lithium oxalate (space group No. 14) by r2SCAN+rVV10 => K_0 56 GPa
EuMg2Al2N4 (space group Cm) by DFT (r2SCAN) => heat of formation -1.25 eV atom⁻¹
K3Au2 (space group Pnma) by DFT-PBE => cell volume per atom 39.7 Å³ per atom
YCoB2 (space group No. 62) by DFT (r2SCAN) => largest atomic magnetic moment 0.72 μB, magnetisation μ_0M 0.00 T, FM stabilisation energy against the most favourable competing order -9 meV per magnetic atom
Ho6Rh2Au (space group No. 174) by DFT (r2SCAN) (remark: 4f moments left out) => magnetic moment per atom 0.00 Bohr magnetons per atom
Sr2BiFeO6 (space group No. 146) by r2SCAN+U => cell volume per atom 13.8 Å³ per atom
CsGaTe3 (space group P21/c) by hybrid DFT (HSE06) => calculated minimum vertical gap between the valence and conduction bands 2.13 eV
lithium aluminum disulfide (space group No. 33) by hybrid DFT (HSE06) => calculated electronic band gap 5.34 eV
Cs2CuIrBr6 (space group No. 225) by hybrid DFT (HSE06) => calculated minimum vertical gap between the valence and conduction bands 1.39 eV
LaPd2Be3 (space group No. 191) by DFT (r2SCAN) => D_calc 6.84 g cm⁻³, cohesive energy per atom 4.30 eV atom⁻¹, DOS at E_F 0.643 per eV per atom
KI3 (space group Pnma) by r2SCAN+rVV10 => heat of formation -0.87 eV atom⁻¹; vs experimental value: KI3 (phase not stated): formation enthalpy = -76.6 kcal/mol (298 K)
LiCoNbO4 (space group No. 36) by r2SCAN+U => heat of formation -2.39 eV atom⁻¹
Zr2RhIn8 (space group No. 123) by DFT (r2SCAN) => D_calc 8.30 g cm⁻³, ΔE vs. competing phases 21 meV/atom, cohesive energy per atom 3.63 eV atom⁻¹, DOS at E_F 0.39 per eV per atom
sodium lutetium fluoride (space group No. 141) by PBEsol, quasi-harmonic to first order => mean linear thermal expansivity at 300 K calculated with the PBEsol functional 25.0 10⁻⁶/K, Grüneisen γ (PBEsol, 300 K) 1.76
U2Mn3Si (space group P63/mmc), no spin by DFT (r2SCAN) => D_calc 12.98 g cm⁻³, cohesive energy per atom 4.24 eV atom⁻¹, DOS at E_F 1.602 per eV per atom
BaEu2(BO3)2 (space group No. 8) by DFT (r2SCAN) => heat of formation -3.00 eV atom⁻¹
Ru2P2SeS (space group No. 4) by DFT (r2SCAN) => magnetic moment per atom 0.00 Bohr magnetons per atom
Mo3B (space group No. 63) by DFT (r2SCAN) => magnetic moment per atom 0.00 Bohr magnetons per atom
half-Heusler HfIrSb by DFT-PBE => D_calc 12.84 g cm⁻³, ΔE vs. competing phases -214 meV/atom, cohesive energy per atom 6.37 eV atom⁻¹
TiTaOs2 (space group Cmmm) by DFT-PBE => cell volume per atom 15.5 Å³ per atom
La2ZnBi4 (space group P-4m2) by DFT (r2SCAN) => calculated electronic band gap 0.00 eV
BABF (space group No. 176) by DFT (r2SCAN) => cell volume per atom 12.1 Å³ per atom; vs experimental value: volume = 12.12 Å³/atom (diffraction)
AlMoBr8 (space group No. 63) by r2SCAN+U+rVV10 (remark: the magnetic order is undecided) => largest atomic magnetic moment 1.07 μB, magnetisation μ_0M 0.00 T, FM stabilisation energy against the most favourable competing order -1 meV per magnetic atom
Sr3PbO4 (space group Pm-3m) by DFT (r2SCAN) => D_calc 6.42 g cm⁻³, ΔE vs. competing phases 28 meV/atom, cohesive energy per atom 4.96 eV atom⁻¹